Computed values

HfNbO4 (Pc) by DFT-PBE => mass per unit volume 8.184 g/cm3, average nearest-neighbour interatomic distance 2.074 Å, lattice parameter a 5.104 Å, b lattice parameter 5.140 Å, c 5.299 Å, angle between the a and c axes of the conventional cell 101.7 degrees
bismuth ruthenium oxide BiRuO3 (R3c), -3% biaxial strain in the (0001) plane by MACE-MPA-0 (machine-learned potential) (remark: doubtful: it relaxed to a cell whose proportions differ from the given one's by over 8%) => E(ε) − E(0) 15.04 meV per atom, half-trace of the in-plane stress tensor (compression negative) -5.892 GPa
In3GaSe3S (P3m1), -1% biaxial strain in the (0001) plane by rVV10 => computed band-gap energy 0.24 eV
wurtzite gallium(III) nitride, at 9 GPa by PET-OMat-S (machine-learned potential) => atomic volume 11.2 Å^3/atom [measured: GaN (P63mc) at ambient pressure: volume 11.52 Å³/atom (diffraction)]